{"formula": "PbMo6Se8", "sg": "R-3", "xc": "DFT-r2SCAN", "average volume per atom [Å^3/atom]": 21.6}
{"formula": "SrIn₂P₂", "sg": "P6₃/mmc", "xc": "DFT-r2SCAN", "average volume per atom [Å^3/atom]": 26.4, "experiment": "volume = 25.86 Å³/atom (90 K, diffraction)"}
{"formula": "CrSe", "sg": "P42/mmc", "xc": "DFT-r2SCAN", "average volume per atom [Å^3/atom]": 23.9, "experiment": "CrSe (P63/mmc): volume = 17.97 Å³/atom (diffraction)"}
{"formula": "WMnB", "sg": "Pnma", "xc": "DFT-r2SCAN", "average volume per atom [Å^3/atom]": 10.6}
{"formula": "Ni2TeBr2", "sg": "R3m", "xc": "DFT-r2SCAN", "average volume per atom [Å^3/atom]": 23.1}
{"formula": "Li₅CoCl₈", "sg": "Immm", "xc": "PBE+U", "average volume per atom [Å^3/atom]": 19.7}
{"formula": "Na₄ScO₂F₃", "sg": "C2/m", "xc": "DFT-r2SCAN", "average volume per atom [Å^3/atom]": 11.9}
{"formula": "IrSbP", "sg": "P2₁2₁2", "xc": "DFT-r2SCAN", "average volume per atom [Å^3/atom]": 18.7}
{"formula": "Ni₂Mn₃V₃O₁₂", "sg": "R3", "xc": "r2SCAN+rVV10", "average volume per atom [Å^3/atom]": 9.8}
{"formula": "Cr₂AsO₆", "sg": "P4₂/mnm", "xc": "DFT-r2SCAN", "average volume per atom [Å^3/atom]": 9.4}
{"formula": "BaThI₆", "sg": "R3̄", "xc": "DFT-r2SCAN", "average volume per atom [Å^3/atom]": 50.5}
{"formula": "Y-type hexaferrite BaCoFe₆O₁₁", "xc": "r2SCAN+U", "average volume per atom [Å^3/atom]": 11.5}